| Compound | Space group | Case | Theory | V/N [Å3/atom] | measured |
|---|---|---|---|---|---|
| Mg4AgAu3 | Im-3m | - | EAM (force field) | 19.2 | - |
| zinc oxide | - | - | r²SCAN | 11.8 | volume = 11.80 Å³/atom (diffraction) |
| antifluorite lithium selenide | No. 225 | -2% biaxial strain in the (111) plane | MS2 | 17.2 | unstrained Li2Se (Fm-3m): volume = 18.05 Å³/atom (diffraction) |
| hcp Ru | P63/mmc | at 4.5 GPa | GFN1-xTB (tight binding) | 13.8 | Ru (P63/mmc) at ambient pressure: volume = 13.57 Å³/atom (diffraction) |
| Ca4SeO3 | No. 221 | - | PBEsol | 17.1 | - |
| rocksalt zirconium nitride | - | at 7.5 GPa | r²SCAN | 11.7 | ZrN (Fm-3m) at ambient pressure: volume = 11.99 Å³/atom (diffraction) |
| WAlN2 | No. 156 | - | vdW-DF-cx | 11.1 | - |
| NaCl-type barium selenide | - | +0.75% biaxial strain in the (001) plane | PET-MAD-S 1.6+D3(BJ) (machine-learned potential) | 36.4 | unstrained BaSe (Fm-3m): volume = 35.94 Å³/atom (diffraction) |